DFT-LDA run on Al5CuMoTa [P4/mmm, tetragonal], (001) plane strained biaxially by -3% finished: calculated E_gap = 0.00 eV
r²SCAN run on ordered Sn0.4375Si0.5625 [P3m1, trigonal] finished: formation energy per atom = 0.25 eV atom⁻¹
GGA-PBEsol run on Sc2GaN3 [Immm] finished: a-axis lattice constant = 3.111 Å, unit-cell parameter b = 4.467 Å, c lattice constant = 9.221 Å, density = 5.226 g/cm^3, mean nearest-neighbour distance = 2.169 Å, shortest Ga–neighbor distance in the first coordination shell = 2.156 Å
PBE+D3(BJ) run on ZnCuS2 [P-6m2, hexagonal] finished: a-axis lattice constant = 3.821 Å, density = 4.308 g/cm^3, mean nearest-neighbour distance = 2.248 Å
GGA-PBEsol run on Pb3Mg3S4Se2 [Cm, monoclinic] finished: mean bond length between the Pb site and its 6 nearest neighbours = 2.948 Å
GGA-PBE run on InAl2AsBi2 [Cm] finished: formation energy per atom = -0.07 eV atom⁻¹
GGA-PBEsol run on cubic BiLi3 finished: lowest optical phonon frequency at Γ (imaginary shown as negative) = 168.5 cm^-1
GGA-PBEsol run on MoWN [I4_1md, tetragonal], uniaxial strain ∥ [110]: +2% finished: volume per atom = 11.9 Å³ per atom
PET-OMat-S (machine-learned potential) run on In2ZnLa2Li [P-6m2, hexagonal] finished: VRH shear modulus G = 15.74 GPa, modulus of elasticity (Hill average) = 41.72 GPa, single-crystal elastic constant C11 = 78.23 GPa, single-crystal elastic constant C12 = 29.00 GPa, single-crystal elastic constant C13 = 35.83 GPa, single-crystal elastic constant C33 = 35.74 GPa
GGA-PBEsol run on ordered Ta0.5Nb0.5C [R-3m, rhombohedral], uniaxial strain ∥ [0001]: +1.5% finished: lowest optical phonon frequency at Γ (imaginary shown as negative) = 98.50 cm^-1
GGA-PBEsol run on ordered In0.5Al0.5Sb [R3m, rhombohedral] finished: formation energy per atom = -0.08 eV atom⁻¹
GGA-PBEsol run on ZrSe2, nanosheet finished: ionization potential (IP) = 5.52 eV
GGA-PBEsol run on PbZrSrBaO6 [Pmmm, orthorhombic] finished: formation energy per atom = -2.57 eV atom⁻¹
r²SCAN run on TiTa5C6 [C2/m, monoclinic], (001) plane strained biaxially by -3% finished: volume per atom = 10.6 Å³ per atom
HSE run on MgSr2B2O6 [C2/m, monoclinic] finished: calculated Eg^dir = 6.322 eV [experiment: optical gap = 7.21 eV (single crystal, UV cut-off edge in transmission)]
WC run on ordered W0.6Mo0.4N [Amm2, orthorhombic], (100) plane strained biaxially by +1.6% finished: calculated E_gap = 0.00 eV
GGA-PBEsol run on GaBAs2 [R3m, rhombohedral], (10-10) plane strained biaxially by +1% finished: c lattice constant = 18.66 Å, density = 5.190 g/cm^3, mean nearest-neighbour distance = 2.184 Å, shortest B–neighbor distance in the first coordination shell = 2.076 Å, longest center-to-vertex distance in the B coordination polyhedron = 2.240 Å, εzz (z normal to the (10-10) plane) = -0.533 %
GGA-PBE run on Re3VP4 [Pmm2, orthorhombic] finished: volume per atom = 14.0 Å³ per atom
MACE-MPA-0 (machine-learned potential) run on CdSnMg2S4 [P4/mmm, tetragonal] finished: lowest optical phonon frequency at Γ (imaginary shown as negative) = -36.12 cm^-1
GLLB-SC run on c-Na3SbS4, at 2 GPa finished: calculated E_gap = 3.61 eV
PET-OMat-S (machine-learned potential) run on NiHfSi4 [R-3m, rhombohedral] finished: volume per atom = 15.7 Å³ per atom
GGA-PBEsol run on WC-type NbN, (10-10) plane strained biaxially by -2.4% finished: N(E) within ~0.2 eV of EF = 0.126 states/eV per atom, mean in-plane stress σ∥ (positive = tensile) = -19.54 GPa
PW91 run on ordered Cs0.75Rb0.25 [Fm-3m, cubic], (111) plane strained biaxially by +1% finished: N(E) within ~0.2 eV of EF = 0.740 states/eV per atom, Fermi velocity averaged over the Fermi surface = 5.846 10⁵ m/s
MACE-MPA-0 (machine-learned potential) run on AlPd5I2, nanosheet finished: lowest optical phonon frequency at Γ (imaginary shown as negative) = 56.34 cm^-1